DFT results

With r2SCAN+D3(BJ), we obtain for selenium-site arsenic (site 1 of 2) in trigonal InGa3Te2Se2 (space group P3m1, #156) (25% As) (remark: doubtful) a total spin magnetic moment of the cell of 0.100 μ_B and a maximum atom-resolved spin moment of 0.023 μ_B.
With revPBE+D3(BJ), we obtain for wurtzite InN(11-20) surface (space group P6_3mc, #186) (7.1 Å film) (remark: doubtful: it includes the strain energy of another functional's geometry) an E_surf of 1.6 J m⁻².
With GGA-PBEsol, we obtain for the (11-20) surface of NiFe (space group P-6m2) (8.6 Å film) a maximum atom-resolved spin moment of 2.952 μ_B.
With GGA-PBEsol, we obtain for tetragonal Li2CuVS4 (space group P-42m, #111) a bulk elastic modulus of 18 GPa.
With GGA-PBE, we obtain for a neutral tellurium vacancy (site 2 of 3) in a sheet of Bi4SeTe5 (20-atom cell) (remark: doubtful) an ionization potential (IP) of 4.8 eV.
Calculations on trigonal TiCr3Fe4S8 (space group P-3m1, #164) with DFT-LDA (remark: not the ground state; doubtful: the average over energy may be far from the value at the Fermi level itself, and can even change the other way) yield a spin polarisation near the Fermi level of -37.04 %.
With GGA-PBEsol, we obtain for L10 NiPd(110) surface (3.8 Å film) a net magnetic moment μ of 0.6 Bohr magnetons per atom.
With HSE, we obtain for CsK3SeS5 (space group Cm) a calculated band gap Eg of 2.3 eV.
With GGA-PBEsol, we obtain for β-MoSi2(0001) surface (6.6 Å film) an E_surf of 2.3 J m⁻².
Calculations on monoclinic TiWAl6 (space group C2/m, #12) with PW91 yield a DOS within ~0.2 eV of EF of 0.245 states/eV per atom.
With GGA-PBEsol, we obtain for orthorhombic KFeCl3(001) surface (space group Pnma, #62) (21.3 Å film) a maximum atom-resolved spin moment of 3.419 μ_B.
As measured, MoSe2 (3-layer polytype, R3m) has an optical gap of 1.4 eV (nanostructure, 2 layers, 4 K, photoluminescence). Calculations on a sheet of 3R-MoSe2 (space group R3m) (3 layers) with HSE06@PBE yield a calculated band gap Eg of 1.4 eV.
Calculations on LaScYSbO6 (space group R3) with DFT-LDA (remark: doubtful: it includes the strain energy of another functional's geometry) yield an E_mix (ref. LaScY2O6 and LaScSb2O6, both R3) of 40.47 meV/atom.
With GGA-PBE, we obtain for the (10-10) surface of Ti2NbCN2 (space group P-3m1) (7.9 Å film) a mean nearest-neighbor separation of 2.027 Å, a film thickness t from the outermost nuclear positions of 6.916 Å and a shortest interatomic distance d_min of 1.926 Å.
With SCAN, we obtain for VCoSb (space group F-43m) (remark: doubtful) a DOS within ~0.4 eV of EF of 0.828 states/eV per atom, a spin polarisation near the Fermi level of 92.78 % and a maximum atom-resolved spin moment of 1.449 μ_B.
Calculations on the (11-20) surface of TaSiC2 (space group R3m) (8.0 Å film) with r²SCAN (remark: doubtful: it includes the strain energy of another functional's geometry) yield an E_surf of 2.0 J m⁻².
Calculations on the (100) surface of CaLaAlO4 (space group I4mm) (5.6 Å film) with r²SCAN yield a CBM depth below vacuum of 1.6 eV.
With DFT-LDA, we obtain for monoclinic BiSbP2O8 (space group Pm, #6) a harmonic average of the effective mass of holes over crystal directions of 0.826 m0.
Calculations on monoclinic Ge5SiP6 (space group Cm, #8) with PET-OMat-S+D3(BJ) (machine-learned potential) yield a G_Hill of 37.07 GPa and an isotropic Young's modulus in the Voigt–Reuss–Hill (VRH) scheme of 87.50 GPa.
Calculations on hexagonal InBi(10-10) surface (space group P6_3/mmc, #194) (3.6 Å film) with PET-MAD-S 1.6 (machine-learned potential) yield an E_surf of 0.4 J m⁻².
With GGA-PBE, we obtain for Cs2Au2I3Cl3 (space group Fmm2) a unit cell dimension a of 11.47 Å, a b of 12.30 Å, a density of 4.763 g/cm3 and a mean nearest-neighbor separation of 2.797 Å.
With GGA-PBE, we obtain for monoclinic Li3Ga2AlO6(010) surface (space group C2/m, #12) (13.0 Å film) a CBM depth below vacuum of 2.9 eV.
As measured, Na2TeO3 (P21/c) has a formation enthalpy of -1003 kJ/mol. With MACE-MPA-0+D3(BJ) (machine-learned potential), we obtain for trigonal Na2TeO3 (space group P321, #150) an E_form of -1.7 eV per atom.
With revPBE+D3(BJ), we obtain for a sheet of InS (space group P63/mmc) (3 layers) a CBM depth below vacuum of 4.7 eV.